{"compound": "scheelite-type VLuO₄", "system": "+1.5% shear strain between [100] and [001]", "method": "HSE06", "computed direct gap Eg,dir [eV]": 4.175, "lab value": "unstrained VLuO4 (I41/amd): band gap = 3.8 eV (single crystal)"}
{"compound": "Cu4SnSiS6", "space_group": "Cm", "system": "-3.6% biaxial strain in the (001) plane, other dimensions held", "method": "GW (G₀W₀@PBEsol)", "computed direct gap Eg,dir [eV]": 1.094, "lab value": "unstrained Cu2Sn0.5Si0.5S3 (alloy, Cc): band gap = 1.4 eV"}
{"compound": "BeZnSeTe", "space_group": "Pmm2", "system": "+0.5% uniaxial strain along [001]", "method": "HSE06", "computed direct gap Eg,dir [eV]": 2.326}
{"compound": "Cd₂MgO₃", "space_group": "#164", "method": "LDA", "computed direct gap Eg,dir [eV]": 0.771}